With r2SCAN meta-GGA, we obtain for the (310) surface plane of Mn4Ni (space group No. 87) a surface energy of 1.6 J/m². Calculations on YCu3Sb3 (space group No. 31) with r2SCAN+rVV10 yield a volume of 20 Å³ per atom. With r2SCAN+rVV10, we obtain for Bi2Mg3O7 (space group P-1) (no spin) a density of 6.92 g/cm³ and a cohesive energy of 4.60 eV/atom. With r2SCAN meta-GGA, we obtain for LiSc5P4S2 (space group No. 166) a density of 3.11 g/cm³, an energy above competing phases of 20 meV/atom and a states at Fermi level of 0.09 per eV per atom. With r2SCAN+U+rVV10, we obtain for NiWO4 (space group Pc) a formation energy of -1.9 eV per atom. Experimentally, NiWO4 (P2/c) has a formation enthalpy of -270.9 kcal/mol (298 K). Calculations on Ta2Nb2C3 (space group No. 12) with r2SCAN meta-GGA yield a magnetic moment of 0.0 μB per atom. With r2SCAN meta-GGA, we obtain for VMn6C3 (space group No. 186) (remark: the magnetic order is undecided) a largest atomic moment of 2.79 μB, a magnetisation of 0.47 T and a size of the spin polarisation at Fermi level of 19 %. Calculations on MgBeO2 (space group Pmn21) with r2SCAN meta-GGA yield a calculated least direct gap of 5.22 eV. Calculations on InTaF8 (space group No. 147) with r2SCAN+rVV10 yield a formation energy of -3.2 eV per atom. With r2SCAN+rVV10, we obtain for ScCr3Te6 (space group No. 163) a magnetic moment of 0.9 μB per atom. With r2SCAN meta-GGA, we obtain for Nb2O5 (space group No. 5) a volume of 11 Å³ per atom. In experiments on Nb2O5 (C2/c), the volume is 11.91 Å³/atom (diffraction). Calculations on Fe3Mo2F15 (space group No. 12) with r2SCAN+U yield a shear modulus of 28 GPa and a Young's modulus of 70 GPa.